{"formula": "TiSiC2", "sg": "P3m1", "case": "B substituting for C (next to 3 Si and 1 Ti), 6.25% B", "xc": "HSE03", "calculated widest gap near the Fermi level [eV]": 0.826, "calculated gap between filled and empty levels [eV]": 0.826, "net spin moment of the cell [μB]": 1, "largest spin moment on one atom [μB]": 0.378}
{"formula": "tetrataenite (NiFe)", "case": "(110) surface, 8.7 Å film", "xc": "PBE", "work function [eV]": 4.31}
{"formula": "Hf2TaNbC4", "sg": "C2/m", "xc": "PET-OMat-S (machine-learned potential)", "lowest optical phonon at the zone centre (negative if imaginary) [cm⁻¹]": 119.4}
{"formula": "rhombohedral molybdenum disulfide", "case": "atomically thin sheet, 2 layers", "experiment": "MoS2 (P63/mmc): electron affinity 4 eV", "xc": "rev-vdW-DF2", "remark": "doubtful", "electron affinity [eV]": 4.33}
{"formula": "monoclinic NiTi", "xc": "PBE", "density of states within about 0.2 eV of the Fermi level [states/eV per atom]": 0.671, "mean Fermi velocity [10⁵ m/s]": 2.063}
{"formula": "Cd2SSe", "sg": "P4/mmm", "case": "neutral S vacancy, 32-atom cell", "xc": "PBEsol", "density of states within about 0.4 eV of the Fermi level [states/eV per atom]": 0.116}
{"formula": "CoNiB", "sg": "Ima2, orthorhombic", "case": "substitutional Fe on the Ni site, 1 in 8", "xc": "PBEsol", "density of states within about 0.4 eV of the Fermi level [states/eV per atom]": 0.993, "spin polarisation near the Fermi level [%]": -30.20, "net spin moment of the cell [μB]": 7.391, "largest spin moment on one atom [μB]": 1.930}
{"formula": "CdZn5S6", "sg": "P3m1, trigonal", "case": "substitutional In on the Zn site (site 3 of 5), 1 in 15", "xc": "PBE", "lattice constant a [Å]": 3.935, "lattice constant c [Å]": 19.40, "mean distance from the doped site to its 4 nearest neighbours [Å]": 2.647, "change in volume per atom [%]": 2.500}
{"formula": "Nb2CN", "sg": "Pm", "case": "O substituting for C (site 1 of 3), 1 in 6", "xc": "SevenNet-l3i5 (machine-learned potential)", "substitution energy [eV]": -1.72}
{"formula": "Cs4Ag2SbBi", "sg": "Amm2, orthorhombic", "xc": "r2SCAN+rVV10", "mean electron effective mass [m_e]": 0.23}
{"formula": "TiSiO4", "sg": "Cmmm", "xc": "SevenNet-0 (machine-learned potential)", "shear modulus (Hill average) [GPa]": 136.3, "Young's modulus (Hill average) [GPa]": 343.7, "Poisson's ratio (Hill average)": 0.261, "longitudinal speed of sound in a polycrystal [km/s]": 10.07, "transverse speed of sound in a polycrystal [km/s]": 5.728, "elastic Debye temperature [K]": 900.7}
{"formula": "Tl2ClI", "sg": "Amm2, orthorhombic", "case": "atomically thin sheet, 2 layers", "xc": "LDA", "remark": "doubtful", "ionization energy [eV]": 5.08}
{"formula": "ZrP2O7", "sg": "Pa-3", "case": "Cl substituting for O (next to 2 P), 1 in 28", "xc": "PBE", "lattice constant a [Å]": 8.547, "mean distance from the doped site to its 2 nearest neighbours [Å]": 2.214, "change in volume per atom [%]": 0.786}
{"formula": "B20-type manganese monogermanide", "case": "(001) surface, 4.7 Å film", "xc": "PBEsol", "surface energy [J/m2]": 1.56}
{"formula": "beta-Li3PO4", "sg": "Pmn21", "experiment": "volume 9.72 Å³/atom (diffraction)", "xc": "PBEsol", "volume [Å³/atom]": 9.6}
{"formula": "Hf3TiC4", "sg": "R-3m", "case": "neutral B interstitial, 32-atom cell", "xc": "PBE", "density of states within about 0.4 eV of the Fermi level [states/eV per atom]": 0.180}